HSE06@PBE gives the (010) face of O4 Si1 Sn1 [Cmmm] (6.5 Å slab) a computed band gap E$_g$ of 3.2 eV.
DFT-PBE predicts that the (001) face of CsGaS$_2$-mC16 [C2/c] (5.5 Å slab) has a computed band gap E$_g$ of 2.8 eV.
r2SCAN+D4 predicts that the (100) face of Cd2 S3 Zn1 [C2] (12.0 Å slab) has a computed band gap E$_g$ of 2.2 eV.
PW91 predicts that the (010) face of Cr1 H1 Ti1 [Amm2] (8.0 Å slab) (remark: doubtful) has a computed band gap E$_g$ of 0.0 eV.
PBE+D3 predicts that an ultrathin sheet of Sb2 Se1 Te2 [R3m] (1-layer-thick film) has a computed band gap E$_g$ of 0.9 eV. In the lab, bulk Sb2 Se1 Te2 (alloy, R-3m) shows a band gap of 0.38 eV (4.2 K, infrared transmission).
B3LYP predicts that B1 S3 Sc1 [R$\bar{3}$c] has a computed band gap E$_g$ of 2.8 eV.
DFT-PBE predicts that the (100) surface of NaMnP [P4/nmm] (5.6 Å film) has a computed band gap E$_g$ of 0.0 eV.
DFT-PBE predicts that the (001) face of C3 Mo2 Nb2 Ta2 [C2/m] (14.0 Å slab) has a computed band gap E$_g$ of 0.0 eV.